Simulation summary

Compound; Space group; System; Theory; Result; measured
Au1 Ba1 O2; P4/mmm, tetragonal; -; r2SCAN+rVV10, for the best-conducting or the mean polarisation; "photon energy at which the imaginary part of the interband dielectric function reaches 1 (highest-conductivity polarization or polarization average) 2.22 eV; ħω_p of the lowest plasmon (most conductive polarisation or polarisation average) 2.13 eV"; -
Ba1 Pb1 Sn1; P3m1, trigonal; -; Slack's formula on r2SCAN's elastic constants; Slack-model lattice thermal conductivity κL at room temperature 4.1 W/m-K; -
Cd1 O6 Sb2; P-31m, trigonal; -; DD-r2SCANH with spin-orbit coupling; smallest vertical gap relative to the band gap Eg, both from DD-r2SCANH 0.34 eV; -
cadmium diarsenide; I4_122, tetragonal; -; r2SCAN, on the structure from HSE06, of the electrons alone, at long wavelengths; "n (r²SCAN) 3.509; r2SCAN birefringence 0.334"; size of the birefringence 0.3 (at 10000 nm, optically positive, infrared dispersion of the refractive indices)
Li2HfO3; C2/c; -; DFT (r2SCAN); ΔHf -3.01 eV per atom; formation enthalpy -1774 kJ/mol (monoclinic, 298 K)
As1 Ga1 O1 Sr1; P6_3mc, hexagonal; -; DFT (r2SCAN); "calculated Kane energy EP of the lowest direct interband transition 12.94 eV; calculated absorption onset relative to the band gap 0.02 eV"; -
C1 La3 Y2; P6_3/mmc, hexagonal; -; linear response in PBEsol; electron-phonon coupling strength 0.85; -
B1 Se2 Ta2; P-3m1, trigonal; wavelength: 633, thickness: 10; DFT (PBE); "C*ab 5; integrated solar absorptance A_sol of an optically flat surface 61 %; luminous transmittance T_lum at a film thickness of 10 nm 42 %; photon-energy span of the hyperbolic band 0.56 eV"; -
strontium selenogallate; P4/nbm, tetragonal; -; hybrid DFT (HSE06); calculated minimum direct band gap 2.80 eV; -
strontium gallium tantalate; I4/m, tetragonal; -; r2SCAN+rVV10, averaged at 300 K; direction-averaged hole mass 1.84 m0; -
magnesium orthotellurate; R3, rhombohedral; -; hybrid DFT (HSE06); ΔHf -2.17 eV per atom; -
KNaH2; Fd-3m; -; r2SCAN+rVV10; total magnetic moment per atom 0.00 μB/atom; -